Computed values

MACE-MPA-0 (machine-learned potential) gives half-Heusler MnPtSn (F-43m) (at 6 GPa) (remark: without LO-TO splitting) a highest Γ-point phonon frequency of 172 1/cm. In experiments on unstrained FeNi (alloy, Fm-3m), the ordered moment is 2.6 μB (for Fe, neutron diffuse scattering). PBEsol gives FeNi (#123) (with the lattice vectors of FePt) a near-Fermi-level density of states (DOS, window half-width ≈ 0.2 eV) of 0.881 states/eV per atom, an average electron speed at the Fermi level of 3.697 10⁵ m/s, a spin polarisation near the Fermi level of -57.93 % and a maximum site-projected spin moment of 2.868 μB. optB86b-vdW predicts that HfVTi2O8 (#35) (+0.5% biaxial strain parallel to (100)) (remark: doubtful: the average over energy may be far from the value at the Fermi level itself, and can even change the other way) has a near-Fermi-level density of states (DOS, window half-width ≈ 0.4 eV) of 0.278 states/eV per atom. LDA gives ordered Mg0.5Zn0.5Se0.25Te0.75 (#42) (uniaxial strain ∥ [100]: -1.5%) an energy relative to the unstrained structure of 1.120 meV atom⁻¹ and a σ (uniaxial, tension positive) of -0.838 GPa.